First-principles data

| compound | symmetry | case | method | remark | result | experiment |
|---|---|---|---|---|---|---|
| CuFeO(PO₄) | C2/c, monoclinic | pair: Cu Fe | a learned potential, in random cells that it relaxed and DFT didn't | - | MLIP ordering energy 27 meV atom⁻¹ | - |
| InF₃ | R3̄c, rhombohedral | - | DFT (r2SCAN) | - | V/N 15 Å³/atom | volume = 15.19 Å³/atom (diffraction) |
| Li₄LuO₂F₃ | R3m, rhombohedral | - | hybrid DFT (HSE06) | - | enthalpy of formation -3.0 eV atom⁻¹ | - |
| CaS·2H2O | P4mm | - | r²SCAN+rVV10 | - | crystal density 2.20 g/cm^3; decomposition energy ΔE_d (compound minus competing phases) 57 meV atom⁻¹; cohesive energy 3.91 eV atom⁻¹ | - |
| K₂TlBiCl₆ | Fm3̄m, cubic | - | r²SCAN+rVV10 | - | magnetic moment 0.0 μB per atom | - |
| CuFeF₆ | R3̄, rhombohedral | - | DFT-PBE | - | max. atomic moment 3.29 μ_B; volume magnetization μ_0M 0.32 T; Fermi-level spin polarization magnitude 100 %; ferromagnetic stabilization energy relative to the lowest competing magnetic order 94 meV per magnetic atom | - |
| Sc₃Ir₂PdAl₃ | P6̄2m, hexagonal | - | DFT (r2SCAN) | - | V/N 17 Å³/atom | - |
| BaTe₃ | P6₃/mmc, hexagonal | - | DFT-PBE | - | enthalpy of formation -0.7 eV atom⁻¹ | - |
| MnCrF6 | P-1 | - | r²SCAN+U+rVV10 | - | V/N 11 Å³/atom | - |
| Gd₂MnCl | P3m1, trigonal | - | DFT-PBE | - | enthalpy of formation -0.8 eV atom⁻¹ | - |
| ZnRh₂O₄ spinel | - | - | r²SCAN+rVV10 | - | enthalpy of formation -1.2 eV atom⁻¹ | - |
| AgMnF3 | R-3c | start: r²SCAN | spin-polarised G₀W₀@r²SCAN (with PBE+U's spin-orbit coupling added) | - | fundamental gap from one-shot GW on top of r2SCAN with SOC included 3.43 eV; conduction band edge spin splitting (r2SCAN+G0W0 with SOC) 0.00 eV | - |
| Ba₃SrTa₂O₉ | P3̄m1, trigonal | non-spin-polarized | DFT-PBE | - | enthalpy of formation -3.0 eV atom⁻¹ | - |
| Ni₃Pt₅Al₈ | Pm3̄m, cubic | - | DFT-PBE | - | bulk modulus K 176 GPa | - |
| MnO(OH) | Pmn2₁, orthorhombic | - | r²SCAN+rVV10 | - | max. atomic moment 3.22 μ_B; volume magnetization μ_0M 0.00 T; ferromagnetic stabilization energy relative to the lowest competing magnetic order -60 meV per magnetic atom | - |
| Dy₂Ir₂In | P4/mbm, tetragonal | - | DFT-PBE | 4f moments left out | magnetic moment 0.0 μB per atom | - |
| Sr₂LaAsO₆ | Fm3̄m, cubic | - | r²SCANh | - | V/N 14 Å³/atom | - |
| Mg3ZnO4 | P2/c | - | DFT (r2SCAN) | - | crystal density 4.47 g/cm^3; decomposition energy ΔE_d (compound minus competing phases) 23 meV atom⁻¹; cohesive energy 4.86 eV atom⁻¹ | - |
| Te₂O₅ | P2₁, monoclinic | - | DFT-PBE | - | enthalpy of formation -0.9 eV atom⁻¹ | - |
| Cs₂MgHgF₆ | Fm3̄m, cubic | - | hybrid DFT (HSE06) | - | calculated direct band gap 5.15 eV | - |
| KEuMn2O6 | P4/mmm | - | DFT (r2SCAN) | the magnetic order is undecided | magnetic moment 0.6 μB per atom | - |
| LiCoO2 | I-42d | - | r²SCAN+U | - | enthalpy of formation -1.5 eV atom⁻¹ | LiCoO2 (R-3m): formation enthalpy = -1.757 eV/atom (powder, 298 K, high-temperature oxide melt drop solution calorimetry) |
| Cs3PtI | R3c | - | hybrid DFT (HSE06) | - | calculated direct band gap 1.74 eV | - |
| Na₅Ag₃F₈ | R3̄m, rhombohedral | - | DFT (r2SCAN) | - | magnetic moment 0.0 μB per atom | - |